Calculated properties

GeSi2 (space group Cm)
functional: DFT-PBE
unit-cell parameter a: 10.93 angstrom
lattice constant b: 3.927 angstrom
c lattice constant: 13.01 angstrom

orthorhombic CaCl2 (space group Pnnm)
functional: DFT-r2SCAN
unit-cell parameter a: 6.241 angstrom
lattice constant b: 6.494 angstrom
c lattice constant: 4.158 angstrom
volumetric mass density: 2.187 g/cm^3
average nearest-neighbour interatomic distance: 2.745 angstrom
shortest nearest-neighbor distance: 2.745 angstrom
experiment: a = 6.261, b = 6.429, c = 4.167 Å (298 K, X-ray powder diffraction, on the paper's own axes), density = 2.1 g/cm³ (298 K)

Ga2MoO6 (space group P42/mnm)
functional: DFT-PBE
unit-cell parameter a: 4.643 angstrom
c lattice constant: 8.942 angstrom

trigonal ordered Sn₀.₅Ge₀.₂₅Si₀.₂₅ (space group P3m1)
functional: DFT-PBEsol
unit-cell parameter a: 4.271 angstrom
c lattice constant: 14.00 angstrom

rhombohedral cesium trichlorogermanate (CsGeCl₃) (space group R3m)
functional: DFT-PBEsol
unit-cell parameter a: 7.480 angstrom
c lattice constant: 9.220 angstrom
volumetric mass density: 3.478 g/cm^3
average nearest-neighbour interatomic distance: 2.684 angstrom
avg. distance from Ge to its 3 NNs: 2.419 angstrom
experiment: CsGeCl3 (hexagonal): density = 3.15 g/cm³ (298 K)

laitakarite (Bi₄Se₃) (space group R3̄m)
functional: PBE+D3(BJ)
unit-cell parameter a: 4.271 angstrom
c lattice constant: 39.43 angstrom
experiment: a = 4.27, c = 39.9 Å (single crystal)

trigonal PtCu₂Al₆ (space group P3̄m1)
functional: DFT-PBEsol
unit-cell parameter a: 4.082 angstrom
c lattice constant: 10.10 angstrom

BaAl4 (space group I4/mmm), Si substituting for Al (5-fold site), under +1.5% of biaxial strain in the (001) plane, 1 in 20
functional: DFT (LDA)
unit-cell parameter a: 4.544 angstrom
c lattice constant: 10.94 angstrom
⟨d_NN⟩ (dopant site, 5-fold coordination): 2.604 angstrom
change in cell volume per atom: -1.202 %

rhombohedral Zn₃Al₂S₆ (space group R3)
functional: DFT-r2SCAN
unit-cell parameter a: 6.554 angstrom
c lattice constant: 18.35 angstrom

orthorhombic ordered Cd₀.₅Hg₀.₅ZnPBr (space group Pmm2)
functional: DFT-PBEsol
unit-cell parameter a: 4.081 angstrom
lattice constant b: 8.714 angstrom
c lattice constant: 5.809 angstrom
volumetric mass density: 5.349 g/cm^3
average nearest-neighbour interatomic distance: 2.430 angstrom
avg. distance from Br to its 2 NNs: 2.678 angstrom

rhombohedral CoCu₃ (space group R3̄m)
functional: DFT-PBEsol
unit-cell parameter a: 2.489 angstrom
c lattice constant: 24.78 angstrom
volumetric mass density: 9.353 g/cm^3
average nearest-neighbour interatomic distance: 2.489 angstrom
shortest nearest-neighbor distance: 2.489 angstrom

Ga3Te2Se (space group C2/m), Cd substituting for Ga (next to 1 Ga, 2 Se and 1 Te), 1 in 18
functional: PBE+D3(BJ)
unit-cell parameter a: 17.11 angstrom
lattice constant b: 4.031 angstrom
c lattice constant: 10.20 angstrom
⟨d_NN⟩ (dopant site, 4-fold coordination): 2.714 angstrom
change in cell volume per atom: -0.119 %